Computed values

compound & space group & case & functional & remark & result & lab value \\
\hline
aluminium tetraoxycarbide & Cmc2$_{1}$ & uniaxial strain ∥ [001]: +2.25%, transverse dimensions constant & HSE & - & min. optical phonon freq. at Γ (imag. as negative) 160.7 1/cm & - \\
AgLaMg$_{2}$F$_{8}$ & I4/mmm & - & r²SCAN & - & volume 13 Å^3/atom & - \\
PtRb$_{2}$Se$_{2}$ & Immm & lattice fixed to that of Rb$_{2}$PtS$_{2}$ & DD-RSH-CAM & - & computed band gap 2.7 eV & - \\
AuNi$_{2}$Lu$_{3}$ & P4/mmm & - & PBEsol+DMFT & - & computed band gap 0.0 eV & - \\
Pb & Fm-3m & - & r²SCAN & - & volume 31 Å^3/atom & volume 30.32 Å³/atom (diffraction) \\
TlRb$_{2}$NaCl$_{6}$ & R$\bar{3}$ & - & r2SCAN+rVV10 & - & computed band gap 2.6 eV & - \\
MgB$_{2}$GeO$_{6}$ & R$\bar{3}$ & - & DFT-LDA & without LO-TO splitting & highest Γ-point phonon frequency 1261 1/cm & - \\
AuCs$_{3}$SeS & R3c & - & HSE & - & computed band gap 2.9 eV & - \\